Computed values

Compound; Space group; Functional; Calculated least direct gap [eV]; lab value
orthorhombic Cu2 S3 Si1; Imm2; r2SCAN+rVV10; 0.45; Cu2 S3 Si1 (Cc): band gap 2.56 eV (powder)